Calculated properties

Hf$_{2}$Ti$_{2}$O (P4/mmm), uniaxially strained by +2% along [110], zero transverse strain
functional: r2SCAN
mean density of states in a window of roughly ±0.2 eV centred on E$_{F}$: 0.711 states/eV per atom
energy relative to the unstrained structure: 5.233 meV atom⁻¹
uniaxial stress (+ tensile, − compressive): 5.112 GPa

ZrRuPdGa (F-43m), on the lattice of ZrRuCoGa
functional: HSE06
mean density of states in a window of roughly ±0.2 eV centred on E$_{F}$: 0.529 states/eV per atom
mean magnitude of the group velocity on the Fermi surface: 5.020 10⁵ m/s

Mo$_{2}$S$_{3}$Te (P3m1)
functional: BEEF-vdW
mean density of states in a window of roughly ±0.2 eV centred on E$_{F}$: 0.334 states/eV per atom

NbBS (R$\bar{3}$m)
functional: r2SCAN+D3(BJ)-ATM
mean density of states in a window of roughly ±0.2 eV centred on E$_{F}$: 0.186 states/eV per atom

AlSb (P6$_{3}$/mmc)
functional: r2SCAN
mean density of states in a window of roughly ±0.2 eV centred on E$_{F}$: 0.322 states/eV per atom
mean magnitude of the group velocity on the Fermi surface: 8.229 10⁵ m/s

Ni$_{5}$Sn (Cmmm)
functional: r2SCAN
mean density of states in a window of roughly ±0.2 eV centred on E$_{F}$: 0.965 states/eV per atom
spin polarization near the Fermi level: -60.25 %
max. atomic spin moment m$_{s}$: 0.509 μB

layered perovskite Sr$_{2}$VO$_{4}$, (100) plane strained biaxially by +0.8%
functional: AM05
mean density of states in a window of roughly ±0.2 eV centred on E$_{F}$: 0.322 states/eV per atom
spin polarization near the Fermi level: 82.23 %
max. atomic spin moment m$_{s}$: 0.753 μB

TaWS$_{3}$Se (P3m1)
functional: HSE06+D3(BJ)
mean density of states in a window of roughly ±0.2 eV centred on E$_{F}$: 0.335 states/eV per atom

La$_{3}$In$_{2}$Ga (P$\bar{3}$m1), under uniaxial strain of +1.5% in the [11$\bar{2}$0] direction
functional: r2SCAN
mean density of states in a window of roughly ±0.2 eV centred on E$_{F}$: 0.501 states/eV per atom
energy relative to the unstrained structure: 1.292 meV atom⁻¹
uniaxial stress (+ tensile, − compressive): 0.887 GPa

fluorite-type NiSi$_{2}$, (111) plane strained biaxially by +3.6%
functional: PBEsol
mean density of states in a window of roughly ±0.2 eV centred on E$_{F}$: 0.329 states/eV per atom
mean magnitude of the group velocity on the Fermi surface: 6.499 10⁵ m/s
orientationally averaged unscreened plasma frequency: 5.853 eV
ω$_{p}$ (basal plane): 6.050 eV
c-axis unscreened plasma energy: 5.438 eV
ρ × λ (directional average): 11.54 10⁻¹⁶ Ω m²
expt.: unstrained NiSi2 (Fm-3m): plasma energy = 4.6 eV

NbTaSi$_{2}$C$_{4}$ (P3m1), uniaxially strained by -2.4% along [11$\bar{2}$0], zero transverse strain
functional: r2SCAN+SOC
mean density of states in a window of roughly ±0.2 eV centred on E$_{F}$: 0.356 states/eV per atom
energy relative to the unstrained structure: 9.209 meV atom⁻¹
uniaxial stress (+ tensile, − compressive): -10.19 GPa

AgMg2Ga (R3m)
functional: SOGGA
remark: doubtful
mean density of states in a window of roughly ±0.2 eV centred on E$_{F}$: 0.327 states/eV per atom

L12 TaIr$_{3}$, pressurized to 4 GPa
functional: rMS-RPBEl
mean density of states in a window of roughly ±0.2 eV centred on E$_{F}$: 0.335 states/eV per atom
mean magnitude of the group velocity on the Fermi surface: 6.418 10⁵ m/s

C49 ZrSi$_{2}$, (001) plane strained biaxially by -2%
functional: PBEsol
mean density of states in a window of roughly ±0.2 eV centred on E$_{F}$: 0.202 states/eV per atom
energy relative to the unstrained structure: 10.63 meV atom⁻¹
avg. in-plane stress (+ = tension): -5.372 GPa

SnSiC (P-3m1)
functional: r2SCAN
mean density of states in a window of roughly ±0.2 eV centred on E$_{F}$: 0.080 states/eV per atom

Ni$_{5}$GeGa (P4/mmm)
functional: BLYP
mean density of states in a window of roughly ±0.2 eV centred on E$_{F}$: 1.052 states/eV per atom